DFT results

In the lab, Te (P3121) at ambient pressure shows a band gap of 0.34 eV (300 K). When Te (tellurium) (space group Pm-3m, No. 221) (at 1.5 GPa) is calculated with rSCAN, the calculated band-gap energy is 0.00 eV.
When Cd4MgSTe4 (space group R3m, No. 160) is calculated with OFR2, the calculated minimum vertical band gap is 0.595 eV.
In the lab, Ca2RuO4 (Pbca) shows a volume of 12.69 Å³/atom (diffraction). When Ca2RuO4 (dicalcium ruthenate) (space group Cmce, No. 64) is calculated with DFT-r2SCAN, the mean atomic volume is 12.5 Å^3/atom.
We ran DFT-HSE06 on MgHgS2 (space group Cm) (+1% biaxial strain in the (001) plane) and found that its mean atomic volume is 24.4 Å^3/atom.
We ran TPSSh on RuAg2O2F4 (space group C2/m, No. 12) and found that its calculated minimum vertical band gap is 1.700 eV.
We ran HSE12s on Li4Au3Sb (space group I4/mmm, No. 139) and found that its calculated band-gap energy is 0.00 eV.
When In5AlP5Sb (space group Pmm2) (-1% uniaxial strain along [100]) is calculated with DFT-r2SCAN, the orientationally averaged effective hole mass (harmonic average) is 0.353 m0, the energy relative to the unstrained structure is 0.796 meV per atom and the axial stress under uniaxial loading (tensile positive) is -0.957 GPa.
We ran r2SCAN+D3(BJ) on CBr2Se4 (space group Pna2_1, No. 33) (uniaxially strained by +1.5% along [010]) (remark: doubtful: it relaxed to a cell whose proportions differ from the given one's by over 8%) and found that its calculated minimum vertical band gap is 1.769 eV.